DFT results

| Crystal | Symmetry | System | Theory | Volume [Å³ per atom] | observed |
|---|---|---|---|---|---|
| lithium hexafluoroplumbate (Li$_{2}$PbF$_{6}$) | R$\bar{3}$, rhombohedral | - | r2SCAN+rVV10 | 12.0 | - |
| lithium orthothiostannate (Li$_{4}$SnS$_{4}$) | I222, orthorhombic | - | PBEsol | 20.0 | - |
| Ni3 Pt1 S4 | P4$_{2}$/m, tetragonal | - | PBE | 15.4 | - |
| As4 Ni3 Rb2 | Fmmm, orthorhombic | - | r2SCAN+rVV10 | 28.2 | - |
| B1 Co1 La1 N1 | P4/nmm, tetragonal | - | PBE | 12.9 | - |
| monoclinic HfO2 | P21/c | no spin | r2SCAN+U | 11.5 | HfO2 (P21/c): volume = 11.53 Å³/atom (diffraction) |
| B3 Ce2 Ir6 | Pmm2, orthorhombic | - | PBE | 14.4 | - |
| F6 K1 Na1 Se1 | R3, rhombohedral | - | r2SCAN | 16.3 | - |
| K2 Nb1 O6 Ta1 | R3m, rhombohedral | - | r2SCAN | 12.8 | - |
| Ac1 Ir1 Si3 | I4mm, tetragonal | - | r2SCAN | 19.0 | - |
| manganese dioxide (MnO$_{2}$) | P6$_{3}$/m, hexagonal | - | r2SCAN+U | 10.3 | MnO2 (P42/mnm): volume = 9.25 Å³/atom (diffraction) |
| Au1 Cl2 K1 | I4/mcm, tetragonal | - | r2SCAN+rVV10 | 26.6 | - |